Simulation summary

| crystal | space group | case | expt. | method | remark | result |
|---|---|---|---|---|---|---|
| tetragonal VNb5Sn2 | P-4m2 | - | - | r²SCAN | - | volume 18 Å³ per atom |
| parascandolaite (potassium trifluoromagnesate) | - | - | - | SevenNet-l3i5 (machine-learned potential) | - | energy of formation -3.3 eV per atom |
| tetragonal Ti8CoZn3 | P4/mmm | shear strain of +4.5% between the [110] and [001] directions | - | BEEF-vdW | - | density of states within about 0.4 eV of the Fermi level 0.912 states/eV per atom; spin polarisation near the Fermi level -0.29 %; largest spin moment on one atom 0.603 μB |
| orthorhombic TiIr2 | Cmmm | - | - | PBEsol | without LO-TO splitting | top optical phonon 312 cm⁻¹ |
| SnGeSSe3 | P3m1 | +2.4% biaxial strain in the (0001) plane, other dimensions held | - | rev-vdW-DF2 | - | energy relative to the unstrained cell 9.679 meV/atom; mean in-plane stress, positive in tension 2.212 GPa |
| 2H-YCuO2 | - | - | - | PBEsol | doubtful | hole mass (harmonic mean over directions) 1.620 m_e |
| monoclinic MoIrNi | P21/m | - | - | LDA | - | density of states within about 0.2 eV of the Fermi level 0.759 states/eV per atom |
| tetragonal MgZnO2 | I-42d | -0.75% (001) biaxial strain | Mg0.5Zn0.5O (alloy): band gap = 4.5 eV (film, metastable solid solution) | evGW@r2SCAN | - | theoretical band gap 5.1 eV |
| orthorhombic La4AsTe3 | Cmmm | - | - | r2SCAN+SOC | doubtful: it includes the strain energy of another functional's geometry | energy of formation -1.9 eV per atom |
| trigonal GaAlPAs | P3m1 | +1.5% (0001) biaxial strain | - | PBEsol+D3(BJ) | - | theoretical band gap 1.0 eV |
| rhombohedral Hf2ZrCo9 | R-3m | - | - | PET-OMat-S (machine-learned potential) | - | energy of formation -0.3 eV per atom |
| tetragonal Li4Sr4Bi3Sb | I4mm | uniaxially strained by +0.75% along [100] | - | GW (G0W0 from r2SCAN) | - | theoretical band gap 1.5 eV |
| hexagonal LaCrGe3 | P63/mmc | - | ordered moment = 1.25 μB (hexagonal BaNiO3-type, for Cr) | PBE | - | largest spin moment on one atom 1.530 μB |
| Na2TlScCl6 | P4/mmm | - | - | PET-OMAD-S (machine-learned potential) | - | lowest optical phonon at the zone centre (negative if imaginary) -149.8 cm⁻¹ |
| cubic manganese fluorotitanate (MnTiF6) | Fm-3m | -1.5% biaxial (111) strain at constant perpendicular cell length | - | HSE06 | - | theoretical band gap 3.4 eV |
| Cu2ZnSiS4 | Pmn21 | -0.75% uniaxial strain along [001] | - | PBEsol | - | median energy of the optical transitions 5.395 eV; energy relative to the unstrained cell 0.501 meV/atom; uniaxial stress, positive in tension -1.125 GPa |